Computed values

We ran PBEsol+DMFT on cubic K2TiRuC6 in Fm-3m (in the K2TiRuO6 lattice) and found that its largest persistent d-electron local moment in the paramagnet is 0.000 Bohr magnetons, its largest instantaneous d-electron local moment is 1.506 Bohr magnetons and its quasiparticle mass enhancement is 1.002.
We ran PBEsol on kesterite-type Cu2ZnSnS4 ((001) biaxial strain, ε = -1.2%) and found that its lowest zone-centre optic mode frequency (negative when imaginary) is 77.15 cm-1, its lattice thermal conductivity (κxx + κyy + κzz)/3 at room temperature is 13.17 W/mK, its lattice thermal conductivity perpendicular to the c axis at room temperature is 13.01 W/mK, its phonon thermal conductivity along the c-axis at room temperature is 13.48 W/mK and its orientation-averaged phonon thermal conductivity at room temperature for isotopically pure material is 13.46 W/mK. In experiments on unstrained Cu2ZnSnS4 (I-4), the thermal conductivity is 4.72 W/(m K) (300 K) and the thermal conductivity is 5.1 W/(m K) (single crystal, 295 K, 3-omega method).
We ran HSE06 on rhombohedral BiSb3 in R-3m (remark: without LO-TO splitting) and found that its ω_max(Γ) is 159 cm-1.
When trigonal Sr2SCl2 in P-3m1 (in the Ca2SCl2 lattice) is calculated with optB88-vdW, the lowest zone-centre optic mode frequency (negative when imaginary) is 94.18 cm-1.
We ran HSE06 on orthorhombic BaSn2 in Imma and found that its calculated band gap is 0.00 eV.
We ran MGGAC on trigonal SrMgAsH in P3m1 and found that its hole effective mass (harmonic mean over directions) is 0.531 m0.
When tetragonal ordered Na0.5Rb0.5Au in P4/mmm is calculated with PET-OMAD-S (machine-learned potential), the lowest zone-centre optic mode frequency (negative when imaginary) is 49.22 cm-1.
We ran PBE0 on monoclinic In4AlGaP2As4 in Cm ((001) biaxial strain, ε = +1.5%) (remark: doubtful: the k-mesh, or the interpolation on it, may be too coarse) and found that its calculated direct band gap is 1.301 eV.